Within SevenNet-0 (machine-learned potential), FePt4PdAs in P4/mmm is found to have an average volume per atom of 15.8 Å³ per atom. CdS in P42/mnm was studied in BEEF-vdW, where its average volume per atom equals 28.0 Å³ per atom. When CdS (F-43m) is measured, the volume is 24.81 Å³/atom (diffraction). Within DFT (PBEsol), Sr2TiSnO6 in Fm-3m is found to have an average volume per atom of 12.6 Å³ per atom. Ni7Si in Fm-3m was studied in PET-OMat-S (machine-learned potential), where its average volume per atom equals 10.7 Å³ per atom. CoSc2O in R-3m was studied in DFT (PBEsol), where its average volume per atom equals 13.2 Å³ per atom. Within r2SCAN+rVV10, Cs2CrF4 in I4/mmm (remark: not the ground state) is found to have an average volume per atom of 19.2 Å³ per atom. MnPtTe in R3m (-1.5% uniaxial strain along [1-100]) was studied in PET-OMat-S (machine-learned potential), where its average volume per atom equals 21.3 Å³ per atom. Within DFT (r2SCAN), La4Ir3Ge in Pmm2 (at 1.5 GPa) is found to have an average volume per atom of 24.3 Å³ per atom. MgHg4STe4 in I-4m2 was studied in vdW-DF-C09, where its average volume per atom equals 32.6 Å³ per atom. Li4FeN2 in Immm was studied in DFT (r2SCAN) (remark: doubtful: this method may have relaxed the cell to another structure than the given one), where its average volume per atom equals 12.4 Å³ per atom. Within DFT (r2SCAN), Rh7Au in Fm-3m is found to have an average volume per atom of 14.2 Å³ per atom. NbNiGe in Pnma was studied in DFT (r2SCAN), where its average volume per atom equals 14.1 Å³ per atom. Rh6PdCu in C2/m (C2/m order with 50% unlike pairs) was studied in PET-OMAD-S (machine-learned potential), where its average volume per atom equals 13.4 Å³ per atom. Within DFT (r2SCAN), Ti12HfIn3 in Imm2 (at 6 GPa) is found to have an average volume per atom of 17.4 Å³ per atom. Within DFT (r2SCAN), W3B4 in Immm is found to have an average volume per atom of 9.6 Å³ per atom. Within hybrid DFT (HSE06), Sc4P3Bi in Pm-3m is found to have an average volume per atom of 20.8 Å³ per atom. RuCo3Si8 in Cmmm (at 4 GPa) was studied in DFT (r2SCAN), where its average volume per atom equals 12.8 Å³ per atom. Zr3Si2GeN8 in Cm (at 10 GPa) was studied in DFT (PBEsol), where its average volume per atom equals 10.4 Å³ per atom. Within SevenNet-l3i5 (machine-learned potential), GaSe in Fm-3m is found to have an average volume per atom of 21.4 Å³ per atom. Measurements on GaSe (P63/mmc) find a volume of 24.24 Å³/atom (diffraction). LaTiNi in Pnma was studied in DFT (PBEsol), where its average volume per atom equals 19.7 Å³ per atom. Fe2WCSn in P4/mmm (-2% biaxial strain in the (001) plane) was studied in PET-OMat-S (machine-learned potential), where its average volume per atom equals 12.7 Å³ per atom. RuIr2Co in Pmmm (spins parallel) was studied in DFT (PBEsol), where its average volume per atom equals 13.0 Å³ per atom. CaAuAs in P-6m2 (-2.4% uniaxial strain along [1-100]) was studied in MACE-MPA-0 (machine-learned potential), where its average volume per atom equals 22.9 Å³ per atom. TiTa4Cr5 in P4/mmm was studied in DFT (r2SCAN), where its average volume per atom equals 14.5 Å³ per atom. Ag5FCl4 in I4/mmm was studied in DFT (r2SCAN), where its average volume per atom equals 21.3 Å³ per atom. TaRh in P4/mmm was studied in DFT (r2SCAN), where its average volume per atom equals 15.7 Å³ per atom. Within PBEsol+U, paraelectric LiTaO3 is found to have an average volume per atom of 10.6 Å³ per atom. As measured, LiTaO3 (R3c) has a volume of 10.57 Å³/atom (293 K, diffraction). Within hybrid DFT (HSE06), La3Cu2Sn4 in C2/m (+2% biaxial strain in the (100) plane) is found to have an average volume per atom of 27.2 Å³ per atom. Within AM05, Au5Zn in P-62m is found to have an average volume per atom of 16.7 Å³ per atom. Co7Ni5 in Pmm2 (+1% uniaxial strain along [001]) was studied in MACE-MPA-0 (machine-learned potential), where its average volume per atom equals 11.0 Å³ per atom. Ag2Al in Cmmm (-0.5% uniaxial strain along [010]) was studied in SevenNet-l3i5 (machine-learned potential), where its average volume per atom equals 17.2 Å³ per atom. CuHg2GaS4 in Fmm2 was studied in DFT (PBEsol), where its average volume per atom equals 21.6 Å³ per atom.